Simulation summary

According to r2SCAN meta-GGA, KNaSmTaO5 (P4/nmm) (remark: 4f levels left out) has a band gap pressure coefficient of 14.1 meV/GPa, a theoretical ∂E_g/∂(ln V) of -1.18 eV, a theoretical V(∂E_g^dir/∂V) of -1.19 eV and a hydrostatic bulk modulus of 84.1 GPa.
At the r2SCAN+rVV10 level, C6H6KNaO7 (P-1, #2) shows a band gap pressure coefficient of -43.8 meV/GPa, a theoretical ∂E_g/∂(ln V) of 0.93 eV, a theoretical V(∂E_g^dir/∂V) of 0.75 eV and a hydrostatic bulk modulus of 21.3 GPa.
According to r2SCAN+U+rVV10, F12NiV2 (P-1, #2) has a band gap pressure coefficient of -26.2 meV/GPa, a theoretical ∂E_g/∂(ln V) of 0.68 eV, a theoretical V(∂E_g^dir/∂V) of 0.75 eV, a volume scaling exponent of the magnetic moment of -0.01 and a hydrostatic bulk modulus of 25.9 GPa.
According to r2SCAN meta-GGA, Bi2F8Sr (C2/m, #12) has a band gap pressure coefficient of 4.1 meV/GPa, a theoretical ∂E_g/∂(ln V) of -0.32 eV, a theoretical V(∂E_g^dir/∂V) of -0.91 eV and a hydrostatic bulk modulus of 77.2 GPa.
At the r2SCAN+rVV10 level, C26H22Bi2Br6S4 (P-1, #2) shows a band gap pressure coefficient of -43.2 meV/GPa, a theoretical ∂E_g/∂(ln V) of 0.46 eV, a theoretical V(∂E_g^dir/∂V) of 0.86 eV and a hydrostatic bulk modulus of 10.7 GPa.
According to r2SCAN meta-GGA, Ba3GeO5 (I4/mcm, #140) has a band gap pressure coefficient of 38.5 meV/GPa, a theoretical ∂E_g/∂(ln V) of -2.98 eV, a theoretical V(∂E_g^dir/∂V) of -2.98 eV and a hydrostatic bulk modulus of 77.4 GPa.
At the r2SCAN meta-GGA level, SrPdWO6 (P312) shows a band gap pressure coefficient of 8.6 meV/GPa, a theoretical ∂E_g/∂(ln V) of -0.81 eV, a theoretical V(∂E_g^dir/∂V) of -1.20 eV and a hydrostatic bulk modulus of 93.7 GPa.
At the r2SCAN+U level, Ca2FeMgO12Si4 (C2, #5) shows a band gap pressure coefficient of 14.5 meV/GPa, a theoretical ∂E_g/∂(ln V) of -1.62 eV, a theoretical V(∂E_g^dir/∂V) of -1.63 eV, a volume scaling exponent of the magnetic moment of 0.00 and a hydrostatic bulk modulus of 111 GPa.
At the r2SCAN+U level, Al2MnO8Te (Cmmm, #65) shows a band gap pressure coefficient of 16.6 meV/GPa, a theoretical ∂E_g/∂(ln V) of -3.53 eV, a theoretical V(∂E_g^dir/∂V) of -3.63 eV, a volume scaling exponent of the magnetic moment of 0.43 and a hydrostatic bulk modulus of 212 GPa.
According to r2SCAN meta-GGA, Ag3O8PtRh3 (C2/m, #12) has a band gap pressure coefficient of 25.4 meV/GPa, a theoretical ∂E_g/∂(ln V) of -3.47 eV, a theoretical V(∂E_g^dir/∂V) of -2.83 eV and a hydrostatic bulk modulus of 137 GPa.
At the r2SCAN+U level, Ca3FeO6Rh (R-3c, #167) shows a band gap pressure coefficient of 3.2 meV/GPa, a theoretical ∂E_g/∂(ln V) of -0.43 eV, a theoretical V(∂E_g^dir/∂V) of -0.43 eV, a volume scaling exponent of the magnetic moment of 0.04 and a hydrostatic bulk modulus of 136 GPa.
According to r2SCAN meta-GGA, O4SnSr2 (P42/ncm, #138) has a band gap pressure coefficient of 70.9 meV/GPa, a theoretical ∂E_g/∂(ln V) of -8.65 eV, a theoretical V(∂E_g^dir/∂V) of -8.65 eV and a hydrostatic bulk modulus of 122 GPa. Measurements on O4SnSr2 (I4/mmm) find a bulk modulus of 122 GPa (powder, synchrotron XRD in a diamond anvil cell).
At the r2SCAN+rVV10 level, K3Se3Si (C2/m, #12) shows a band gap pressure coefficient of 112 meV/GPa, a theoretical ∂E_g/∂(ln V) of -2.49 eV, a theoretical V(∂E_g^dir/∂V) of -2.05 eV and a hydrostatic bulk modulus of 22.2 GPa.
At the r2SCAN+U+rVV10 level, C7H13FeNO9 (P-1, #2) shows a band gap pressure coefficient of -50.3 meV/GPa, a theoretical ∂E_g/∂(ln V) of 1.10 eV, a theoretical V(∂E_g^dir/∂V) of 0.71 eV, a volume scaling exponent of the magnetic moment of -0.04 and a hydrostatic bulk modulus of 21.9 GPa.
At the r2SCAN meta-GGA level, SrCuTeF (P4/nmm) shows a band gap pressure coefficient of -19.5 meV/GPa, a theoretical ∂E_g/∂(ln V) of 1.09 eV, a theoretical V(∂E_g^dir/∂V) of 1.09 eV and a hydrostatic bulk modulus of 56.1 GPa.
At the r2SCAN meta-GGA level, B4MgO7 (Cmcm, #63) shows a band gap pressure coefficient of 37.9 meV/GPa, a theoretical ∂E_g/∂(ln V) of -8.37 eV, a theoretical V(∂E_g^dir/∂V) of -8.45 eV and a hydrostatic bulk modulus of 220 GPa.
According to r2SCAN meta-GGA, B2Be2FKO6Sr (P63/m, #176) has a band gap pressure coefficient of 44.6 meV/GPa, a theoretical ∂E_g/∂(ln V) of -4.42 eV, a theoretical V(∂E_g^dir/∂V) of -4.14 eV and a hydrostatic bulk modulus of 99.0 GPa.
According to r2SCAN meta-GGA, BaN4TiY2 (Cmcm, #63) has a band gap pressure coefficient of 1.1 meV/GPa, a theoretical ∂E_g/∂(ln V) of -0.14 eV, a theoretical V(∂E_g^dir/∂V) of 0.46 eV and a hydrostatic bulk modulus of 131 GPa.
According to r2SCAN+U, CoFeO12Ta4 (Cmmm, #65) has a band gap pressure coefficient of -14.9 meV/GPa, a theoretical ∂E_g/∂(ln V) of 3.07 eV, a volume scaling exponent of the magnetic moment of 0.07 and a hydrostatic bulk modulus of 205 GPa.
According to r2SCAN+rVV10, ZrHSeI (R3m) has a band gap pressure coefficient of -39.5 meV/GPa, a theoretical ∂E_g/∂(ln V) of 1.37 eV, a theoretical V(∂E_g^dir/∂V) of -0.31 eV and a hydrostatic bulk modulus of 34.7 GPa.
At the r2SCAN meta-GGA level, AlGeO5Y (Pbam, #55) shows a band gap pressure coefficient of 32.7 meV/GPa, a theoretical ∂E_g/∂(ln V) of -6.40 eV, a theoretical V(∂E_g^dir/∂V) of -6.40 eV and a hydrostatic bulk modulus of 196 GPa.
At the r2SCAN+rVV10 level, C14H8N6O4Pb (P21212, #18) shows a band gap pressure coefficient of -42.8 meV/GPa, a theoretical ∂E_g/∂(ln V) of 1.05 eV, a theoretical V(∂E_g^dir/∂V) of 1.09 eV and a hydrostatic bulk modulus of 24.4 GPa.
According to r2SCAN meta-GGA, Ba4O15Sn5Sr (R-3m, #166) has a band gap pressure coefficient of 81.7 meV/GPa, a theoretical ∂E_g/∂(ln V) of -13.1 eV and a hydrostatic bulk modulus of 160 GPa.
At the r2SCAN+rVV10 level, C14H8AgN5 (C2/c) shows a band gap pressure coefficient of -114 meV/GPa, a theoretical ∂E_g/∂(ln V) of 1.72 eV, a theoretical V(∂E_g^dir/∂V) of 1.50 eV and a hydrostatic bulk modulus of 15.1 GPa.